formula, symmetry, system, lab value, theory, remark, average volume per atom [A^3/atom]
InB3N2Sb2, "Pmm2, no. 25", -, -, r2SCAN+rVV10, -, 16.9
Au3AsSe3, "R3c, no. 161", -, -, PBEsol, -, 22.1
AuSnBi, "P3m1, no. 156", -, -, MACE-MPA-0 (machine-learned potential), -, 27.4
Sn3TaTeSe7, "Pm, no. 6", -, -, r2SCAN+D3(BJ), -, 26.9
Ca2SnO4, "Pbam, no. 55", -, volume 13.02 Å³/atom (diffraction), MS-B86bl, -, 13.6
Sn3Ge5S8, "Cm, no. 8", "ordering with Cm symmetry, 12% of pairs unlike", -, PBEsol, -, 20.9
SbOBr, P4/nmm, +1.5% biaxial strain in the (001) plane, -, vdW-DF-cx, doubtful: it relaxed to a cell whose proportions differ from the given one's by over 8%, 20.0
Rb3NbO4, "I-42m, no. 121", ε_biax = +4.5% in the (100) plane, -, PBEsol, -, 24.6
post-perovskite CaPtO3, -, -, volume 11.40 Å³/atom (diffraction), PET-OMAD-S (machine-learned potential), -, 11.3
Rb6O2ClBr, Cmmm, -, -, r2SCAN, -, 32.0
In3GaAs4, "Amm2, no. 38", ε_biax = +3% in the (001) plane, -, PBEsol, -, 29.2
GeSe, "P6_3/mmc, no. 194", external pressure of 2 GPa, GeSe (Pnma) at ambient pressure: volume 22.91 Å³/atom (diffraction), PET-OMat-S (machine-learned potential), -, 22.5
Zr3TiO8, "P-43m, no. 215", external pressure of 2.5 GPa, -, rigid-ion Morse (force field), -, 11.0
MgHg2ZnTe4, "R3m, no. 160", "ordering with R3m symmetry, 30% of pairs unlike", -, HSE06, -, 33.3
Ta7Fe, "I4/mmm, no. 139", -, -, vdW-DF2, -, 18.3
PdSi, "F-43m, no. 216", -, PdSi (Pnma): volume 14.65 Å³/atom (diffraction), HSE06, -, 19.7
NbMoSi2C4, "P3m1, no. 156", -, -, HISS, -, 11.7
Fe5Zn, "P4/mmm, no. 123", -, -, PBEsol, -, 11.3
K2MnGeF6, "R-3, no. 148", ε_biax = -1% in the (0001) plane, -, PBEsol, -, 15.3
Mg2Zn4Se5S, "P1, no. 1", -, -, PBEsol, -, 23.0
Sc6Ru3Zn3BC2, "C2/m, no. 12", -, -, r2SCAN, -, 16.3
In3BP4, "Imm2, no. 44", -, -, PET-MAD-S 1.6 (machine-learned potential), -, 22.8
TaAu2, Immm, -, -, HSE06, -, 17.1
Y5NiSe4, "I4/m, no. 87", ε_biax = +1.6% in the (001) plane, -, r2SCAN+rVV10, -, 24.2
ZnS, "P6_3mc, no. 186", ε_biax = +3% in the (0001) plane, "unstrained ZnS (10-layer polytype, P63mc): volume 19.76 Å³/atom (diffraction)", PBEsol, -, 20.0
TaGe2, Pnma, +1.5% uniaxial strain along [100], unstrained TaGe2 (P6222): volume 15.79 Å³/atom (diffraction), PBEsol, -, 16.7
Ge3Sn4, "P-3m1, no. 164", -, -, r2SCAN, -, 24.7
ZnSnP2, Aem2, -, -, PBEsol, -, 22.4
Pt3S3TeSe2, "Cm, no. 8", -, -, PET-OMat-S (machine-learned potential), doubtful: it relaxed to a cell whose proportions differ from the given one's by over 8%, 22.6
NbMo2S3Se3, "P3m1, no. 156", -, -, rev-vdW-DF2, -, 19.5
SnGe3Pb6, "I-4m2, no. 119", -, -, PBEsol, -, 34.7
scheelite-type CaWO4, -, -, volume 13.03 Å³/atom (diffraction), r2SCAN, -, 13.1